Calculated properties

PBE predicts that W_Hf in orthorhombic HfTiGe2Si2 (F222) (W doping level: 16.7%) has a cell length a of 5.028 Å, a unit cell dimension b of 8.620 Å, a length of lattice vector c of 8.829 Å, an avg. dopant–NN distance (10 neighbors) of 2.758 Å and a volumetric strain based on volume per atom of -1.602 %. PBE+D3(BJ) predicts that a 2D slab of trigonal InGaO2 (P3m1) (layer count 1) has an E_f of -1.3 eV per atom. PBEsol gives ferroelectric LiNbO3 (R3c) a mass per unit volume of 4.673 g/cc, a mean nearest-neighbour (NN) spacing of 1.917 Å, a cell length a of 5.133 Å and an average distance from Nb to its 6 nearest neighbors of 1.997 Å. Experimentally, it has a density of 4700 kg/m³ (single crystal, trigonal 3m) and a = 5.148, c = 13.848 Å (powder XRD). PBEsol gives rhombohedral GaAlP2(11-20) surface (R3m) (thickness t = 5.8 Å) an electron affinity (EA) of 5.2 eV. PBEsol gives the (010) surface of AgCu4Al5 (Cm) (4.1 Å film) a workfunction of 4.6 eV. PBEsol predicts that a neutral Si vacancy (site 3 of 7) in GeSi7 (P1) (32-atom cell) has a mean radial displacement of the defect's first coordination shell (positive outward) of -0.571 Å and a largest displacement magnitude among host-lattice atoms of 2.005 Å. LDA predicts that a 2D slab of In6Se5S (remark: doubtful) has an ionisation energy of 6.2 eV. BLYP predicts that tetragonal Nb4NiSi (P4/mcc) has a mean atomic volume of 17 Å^3/atom. rev-vdW-DF2 gives triclinic Al8C3Si3 (P1) a density of states within about 0.4 eV of the Fermi energy of 0.208 states/eV per atom. LDA predicts that the (100) surface of In2AlAs2Sb (Imm2) (4.3 Å film) has a calculated band-gap energy of 1.3 eV. PBEsol gives zincblende CdSe a shear modulus (VRH average) of 15.61 GPa, a VRH Young's modulus of 42.62 GPa, an elastic modulus C11 of 64.57 GPa, an elastic modulus C12 of 46.56 GPa, an elastic modulus C44 of 22.57 GPa and a highest Γ-point phonon frequency of the simulation cell of 183.5 cm⁻¹. As measured, CdSe (F-43m) has a Young's modulus of 53 GPa (film, on GaSb (211)B substrate, nanoindentation). As measured, CdSe (P63mc) has a shear modulus of 15.3 GPa. PBE predicts that Ni_Al in tetragonal AlCu (P4/mmm) (sublattice concentration 1/16) has a density of states within about 0.4 eV of the Fermi energy of 0.276 states/eV per atom. HSE06 predicts that a sheet of CdTiCl6 has an ionisation energy of 8.7 eV. LDA gives trigonal Si3CGe2(11-20) surface (P3m1) (thickness t = 3.6 Å) an ionisation energy of 5.0 eV. LDA gives a sheet of V2PAsS6 (Cm) (1 layer) a density of states within about 0.2 eV of the Fermi energy of 0.547 states/eV per atom, a spin polarisation in the vicinity of the Fermi level of 99.56 % and a largest on-site spin moment of 2.106 μ_B. HSE06@PBE gives α-quartz SiO2(0001) surface (P3_221) (thickness t = 7.3 Å) an ionisation energy of 9.9 eV. In experiments on SiO2 (amorphous), the ionisation energy is 9.4 eV. PBE gives Bi substituting for Ge in GeSiO4 (P21212) (1 in 4) a ΔE_sub of 4.5 eV. TPSS predicts that tetragonal In2GaAlSb4 (P-4m2) has a calculated highest occupied to lowest unoccupied eigenvalue gap of 0.171 eV. r²SCAN predicts that NaCl-type SnSe(110) surface (thickness t = 19.2 Å) has a workfunction of 4.2 eV. Experimentally, SnSe (Pnma) has a work function of 3.9 eV. PBE0@PBE gives hexagonal La2O2S(11-20) surface (thickness t = 8.1 Å) a calculated E_g^dir of 4.687 eV. PBEsol gives hexagonal CoPd (P-6m2) a mean atomic volume of 13 Å^3/atom. PBE+D3(BJ) predicts that a 2D slab of monoclinic Zr2SSe2Te (Pm) (layer count 1) has a cleaving energy of 0.4 J/m2. PBEsol+D3 predicts that neutral Vac_O (site 5 of 6) in monoclinic InGa3O6 (Cm) (30 atoms per supercell) has a calculated maximum bandgap in the neighbourhood of the Fermi energy of 1.380 eV and a calculated highest occupied to lowest unoccupied eigenvalue gap of 1.380 eV. As measured, (In0.25Ga0.75)2O3 (alloy) has a band gap of 4.55 eV (PLD film). LDA predicts that hexagonal Cu3Sn(0001) surface (P6_3/mmc) (thickness t = 4.2 Å) has a surface energy per unit area of 1.3 J/m2.